DFT results

* La₂Mn₂O₃Te₂ (No. 139), -2.4% biaxial strain in the (100) plane: DFT-PBEsol net magnetic moment 0.00 μB/atom
* CaIrPtO₆ (No. 149): SCAN+rVV10 net magnetic moment 0.33 μB/atom
* CuSiO₃ (No. 51): B1WC (remark: not the ground state) net magnetic moment 0.20 μB/atom
* NiSnO2 (P63/mmc): DFT (LDA) (remark: not the ground state) net magnetic moment 0.25 μB/atom
* GeCu₂O₄ (No. 15), -1.2% uniaxial strain along [100]: DFT-r2SCAN net magnetic moment 0.00 μB/atom
* CaCoSn (P4/nmm): DFT (LDA) net magnetic moment 0.14 μB/atom
* Ba3CaFe2Se9 (P3m1): DFT (LDA) (remark: not the ground state) net magnetic moment 0.00 μB/atom
* IrPdO4 (Cmmm), +2.25% biaxial strain in the (001) plane, other dimensions held: BLYP net magnetic moment 0.05 μB/atom
* SrRuTeO₆ (No. 149), at 10 GPa: r2SCAN+D3(BJ) net magnetic moment 0.22 μB/atom
* CoNi2Ga (P4/mmm): LAK net magnetic moment 0.60 μB/atom
* Ni₂Fe₃ (No. 71): PBEsol+SOC net magnetic moment 1.74 μB/atom; vs experiment: Fe0.6Ni0.4 (alloy, Fm-3m): saturation moment per atom 1.673 μB (5 K, SQUID magnetometry)
* La₂NdYPd₄ (No. 8): rVV10+U net magnetic moment 0.40 μB/atom
* SrHfCoAs₂ (No. 119): PBEsol+SOC net magnetic moment 0.20 μB/atom
* Mn4HgSTe4 (R3m), on the lattice of Mg4HgSTe4: DFT-r2SCAN net magnetic moment 2.00 μB/atom
* CdCrSn (P4/nmm): DFT-HSE06 net magnetic moment 0.00 μB/atom
* Co₃CuAl₂ (No. 99), -3% biaxial strain in the (001) plane: DFT-PBEsol net magnetic moment 0.40 μB/atom
* O (P42/mnm), at 3 GPa: r2SCAN+D3(BJ)-ATM net magnetic moment 1.00 μB/atom
* TaRuNiCu (No. 47), on the lattice of TaRuPtCu: LDA (VWN) net magnetic moment 0.00 μB/atom
* Fe3CoMn2 (P4/mmm): DFT (LDA) net magnetic moment 0.00 μB/atom
* Ni2Ge3O8 (C2/m): LDA+U+SOC net magnetic moment 0.31 μB/atom
* NaBaAgVSe₄ (No. 82): vdW-DF-cx net magnetic moment 0.12 μB/atom
* D03 Fe₃Al, +2% biaxial strain in the (001) plane: SCAN net magnetic moment 1.82 μB/atom; vs experiment: unstrained Fe3Al (Fm-3m): saturation moment per atom 1.3 μB
* ZrVI₆ (No. 162): PBEsol+SOC (remark: not the ground state) net magnetic moment 0.36 μB/atom
* CoWF₆ (No. 148), on the lattice of MnWF6: DFT (LDA) net magnetic moment 0.12 μB/atom
* MnFeCo2Ni6 (Pm): DFT-HSE06 (remark: doubtful: the cell isn't fully relaxed) net magnetic moment 1.66 μB/atom
* NiSnF₆ (No. 148), -1% uniaxial strain along [0001]: DFT (LDA) net magnetic moment 0.25 μB/atom
* ReAgF₆ (No. 148): DFT-PBEsol net magnetic moment 0.25 μB/atom
* Ca₂ZrMnO₆ (No. 225), on the lattice of Sr2ZrMnO6: SCAN net magnetic moment 0.30 μB/atom
* Re₂MoS₅Te (No. 156): r2SCAN+D3(BJ) net magnetic moment 0.11 μB/atom
* MnSc₂O (No. 160): DFT-HSE06 net magnetic moment 0.60 μB/atom
* Mn₂FeSi (No. 216), on the lattice of Mn2FeGe: PBEsol+SOC (remark: doubtful) net magnetic moment 0.50 μB/atom
* NiZrF₆ (No. 225), +0.75% biaxial strain in the (001) plane: DFT-PBEsol net magnetic moment 0.25 μB/atom